Computed values

zinc-blende CdTe (F-43m) by r²SCAN+rVV10 (remark: without LO-TO splitting) -> top optical phonon 140 cm-1; vs experiment: highest zone-centre phonon = 141 cm⁻¹ (Raman scattering)
orthorhombic HgO by DFT (r2SCAN) -> net moment 0.00 μB/atom
Zr4Tc3Pt (Im-3m) by DFT (r2SCAN) -> logarithmic mean energy of the phonons that couple in r2SCAN 17.9 meV, product of λ and the phonons' mean square energy 88 meV²
B2BaF8 (No. 12) by DFT (r2SCAN) -> net moment 0.00 μB/atom
Sr2Pd3Ag (P63/mmc) by a learned potential, which relaxed it where DFT didn't -> volume, as a learned potential alone relaxes it 20.57 Å³ per atom, formation energy, as a learned potential alone relaxes it -0.531 eV per atom, energy above rivals, as a learned potential alone relaxes it 18 meV per atom
CsMoNbO6 (No. 76) by DFT (r2SCAN) -> least principal strain coefficient in a field along the polar axis -3.1 pC/N, largest coupling of a shear thickness vibration 6.3 %, largest transverse coefficient e31,f of a clamped film 0.93 C/m², largest harvesting figure e31,f²/ε 2.0 GPa
AgMo3Se3 (No. 74) by r²SCAN+rVV10 -> density 7.45 g/cm³, cohesive energy 4.59 eV/atom, states at Fermi level 0.119 per eV per atom
In7Rh (No. 14), treated as non-magnetic by DFT (r2SCAN) -> volume 23.8 Å³/atom
Au3KS2 (No. 164) by r²SCAN+rVV10 -> volume 25.4 Å³/atom
NbReSi (No. 189) by DFT (r2SCAN) -> volume 14.8 Å³/atom
O6Sc2W (No. 60) by DFT (r2SCAN) -> energy of formation -3.21 eV/atom
Cd2ScSbO6 (R3) by hybrid DFT (HSE06) -> calculated least direct gap 3.68 eV, density 6.66 g/cm³, energy above competing phases -6 meV/atom